Al1 Ge1 P1 S1 in #156 was studied in rev-vdW-DF2, where its bulk modulus equals 36 GPa. As4 Ge1 S7 in #164 was studied in HSEsol, where its calculated smallest direct gap equals 0.939 eV. Within PBEsol, Nb5CoZn4 in P4/mmm (on the lattice of Hf5CoZn4) is found to have an elastic constant C44 of 59.84 GPa and a largest spin moment on one atom of 1.288 μB. Within PBEsol, Zn2SbNi3O8 in R-3m (remark: not the ground state) is found to have an elastic constant C13 of 121.6 GPa, an elastic constant C33 of 302.2 GPa, an elastic constant C44 of 63.37 GPa, a largest spin moment on one atom of 1.288 μB, a Poisson's ratio (Hill average) of 0.339 and a longitudinal speed of sound in a polycrystal of 6.437 km/s. nickel pyrovanadate in #15 was studied in HSE12s (remark: not the ground state), where its largest spin moment on one atom equals 1.772 μB. Within MACE-MPA-0 (machine-learned potential), In1 Mn1 Nb2 in #123 (biaxially strained by -1.5% in the (001) plane, cell otherwise fixed) is found to have an energy relative to the unstrained cell of 8.208 meV/atom and a mean in-plane stress, positive in tension of -5.215 GPa. Within LDA (VWN), LaIr2Zn2 in I4/mmm (+5.4% shear strain between [100] and [001]) is found to have a density of states within about 0.2 eV of the Fermi level of 0.457 states/eV per atom. strontium orthovanadate in #5 was studied in PBEsol, where its energy of formation equals -3.0 eV per atom. Within PBEsol, Hf1 Ti5 in #38 is found to have a density of states within about 0.2 eV of the Fermi level of 1.154 states/eV per atom. Within PBEsol, Cd3 Hg1 S2 Te2 in #25 is found to have an energy of formation of -0.4 eV per atom. Ge2 Mo1 Si4 Ta2 in #21 was studied in SCAN (remark: doubtful: it includes the strain energy of another functional's geometry), where its energy of formation equals -0.3 eV per atom. Within PBEsol, Cd5 Mg2 Te7 in #160 is found to have a hole mass (harmonic mean over directions) of 0.227 m_e. Within r2SCAN, Ag2 As1 In1 S4 in #39 is found to have a density of 4.631 g/cm³, a mean distance to the nearest neighbour of 2.401 Å, a lattice constant a of 7.915 Å, a lattice constant b of 7.777 Å and a lattice constant c of 12.44 Å. Within MACE-MPA-0 (machine-learned potential), O6 Ta2 Ti1 in #8 is found to have a bulk modulus of 209 GPa. Within GW (G0W0 from r2SCAN), Mg1 Pb1 Te6 Zn4 in #156 (lattice parameters set to MgHgZn4Te6 values) is found to have a calculated smallest direct gap of 1.827 eV. sulphur in #154 ((11-20) in-plane biaxial strain of +4.5%) was studied in HSE06+D3, where its lattice constant a equals 8.254 Å, its lattice constant c equals 4.521 Å, its density equals 1.863 g/cm³, its mean distance to the nearest neighbour equals 2.063 Å, its shortest distance from S to its first shell of neighbours equals 2.061 Å and its longest distance from S to its first shell of neighbours equals 2.066 Å. Experimentally, unstrained S (phase not stated) has a density of 2.1 g/cm³ (293 K, higher of two allotrope values). Within EAM (force field), Co3AgCu2Au2 in R3m is found to have a lowest optical phonon at the zone centre (negative if imaginary) of 62.92 cm⁻¹. YFe2S6 in P-31m was studied in WC (remark: doubtful: it includes the strain energy of another functional's geometry), where its energy of formation equals -0.7 eV per atom. Within WC, Bi1 Lu2 O2 in #139 (remark: doubtful: it includes the strain energy of another functional's geometry) is found to have an energy of formation of -2.7 eV per atom. Within r2SCAN+D3(BJ), Pt4Se7Te in P3m1 is found to have an energy of formation of -0.4 eV per atom. strontium bromide in #194 was studied in HSE06, where its density equals 4.487 g/cm³, its mean distance to the nearest neighbour equals 3.241 Å, its lattice constant a equals 5.307 Å, its lattice constant c equals 7.508 Å and its mean distance from the Br site to its first shell of neighbours equals 3.519 Å. In the lab, SrBr2 (tetragonal, P4/n) shows a density of 4.216 g/cm³ (298 K). zinc metavanadate in #38 was studied in PBEsol, where its lowest optical phonon at the zone centre (negative if imaginary) equals 45.59 cm⁻¹, its mean electronic relative permittivity equals 4.138 and its long-wavelength refractive index (mean over directions) equals 2.034. Within PBEsol, Ag1 Cu2 In2 Ni1 Zr2 in #115 is found to have an energy of formation of -0.3 eV per atom. hcp argon was studied in r2SCANh, where its calculated smallest direct gap equals 10.29 eV. In the lab, Ar (Fm-3m) shows a band gap of 14.15 eV. Within r2SCAN, Pd2CoNiSb8 in P-1 (+0.75% biaxial strain in the (001) plane) is found to have a volume of 22 Å³ per atom. N6 S1 Sb4 in #58 was studied in PBEsol, where its energy of formation equals 0.9 eV per atom. Within HSE06, Al1 Ni3 Pd2 in #12 is found to have a density of states within about 0.2 eV of the Fermi level of 0.535 states/eV per atom. Within HLE16, Ag1 H4 Tl3 in #44 (lattice parameters set to Cs3AgH4 values) is found to have a calculated band gap of 2.1 eV. Within rSCAN, As3 W1 Y1 in #11 (biaxially strained by -1.5% in the (001) plane, cell otherwise fixed) is found to have a calculated band gap of 0.0 eV. Within PBEsol, copper zinc tin sulfide in #5 is found to have an energy relative to the I-42m order of -2.616 meV/atom. In5GaN3As3 in P3m1 was studied in r2SCAN, where its energy of formation equals 0.2 eV per atom. Ge3 S4 Te2 in #12 was studied in HSE06+D3(BJ), where its density of states within about 0.2 eV of the Fermi level equals 0.160 states/eV per atom.